trigonal GaIn2P2Sb in P3m1, no. 156 by PET-OMAD-S (machine-learned potential) => bulk modulus 57 GPa
cubic AlB3P4 in P-43m, no. 215 by SevenNet-l3i5 (machine-learned potential) => bulk modulus 187 GPa
monoclinic AlGa9In2N12 in Cm, no. 8 by SevenNet-0 (machine-learned potential) => bulk modulus 171 GPa
hexagonal C2MnNb in P63/mmc, no. 194 by DFT-PBEsol => bulk modulus 326 GPa
CsRbSnI6 in F-43m by DFT-PBE => bulk modulus 7 GPa
trigonal AlGa2In3N6 in P31m, no. 157 by DFT-PBEsol => bulk modulus 157 GPa
cubic Al12CuPt3 in Im-3m, no. 229 by EAM (force field) => bulk modulus 140 GPa
beta-CSi by DFT (LDA) => bulk modulus 227 GPa [experiment: bulk modulus 221 GPa (zinc-blende (B3, 3C), powder, 300 K, in situ synchrotron XRD)]
orthorhombic C3Hf4N2Nb in Imm2, no. 44 by PET-OMAD-S (machine-learned potential) => bulk modulus 249 GPa
tetragonal ordered AcOBr0.75Cl0.25 in I4mm, no. 107 by DFT-PBEsol => bulk modulus 63 GPa
tetragonal CuHfZr in I4mm, no. 107 by DFT-PBEsol => bulk modulus 124 GPa
monoclinic ordered Mg0.5Cd0.5Se0.75S0.25 in Cm, no. 8 by PET-OMAD-S (machine-learned potential) => bulk modulus 50 GPa
tetragonal ordered Mo2.5W0.5Re in P-4m2, no. 115 by SevenNet-0 (machine-learned potential) => bulk modulus 321 GPa
trigonal CdFNZn in P3m1, no. 156 by SevenNet-0 (machine-learned potential) => bulk modulus 35 GPa
monoclinic Li2O6Si2Zn in P2, no. 3 by MACE-MPA-0 (machine-learned potential) => bulk modulus 93 GPa
tetragonal ordered Ga0.2Al0.8As0.8P0.2 in I-4, no. 82 by GFN1-xTB (tight binding) => bulk modulus 66 GPa
tetragonal CN3Nb2Ti2 in I4/mmm, no. 139 by MACE-MPA-0 (machine-learned potential) => bulk modulus 281 GPa
monoclinic Ni3Sb2Sn2 in C2/m, no. 12 by SevenNet-0 (machine-learned potential) => bulk modulus 73 GPa
monoclinic Pb2S2SeSn in Cm, no. 8 by SevenNet-0 (machine-learned potential) => bulk modulus 42 GPa
monoclinic Co4IrNi2PtSi8 in Cm, no. 8 by PET-OMat-S (machine-learned potential) => bulk modulus 182 GPa
Cd2Mg6Hg2S8TeSe in Pm by MACE-MPA-0 (machine-learned potential) => bulk modulus 48 GPa
Ta2Nb4CN2 in C2 by SevenNet-0 (machine-learned potential) => bulk modulus 272 GPa
zinc-blende CdSe in F-43m by DFT-PBEsol => bulk modulus 53 GPa [experiment: CdSe (P63mc): bulk modulus 53.2 GPa (ultrasonics)]
orthorhombic GeHfO8SiSn in Pmmm, no. 47 by SevenNet-l3i5 (machine-learned potential) => bulk modulus 213 GPa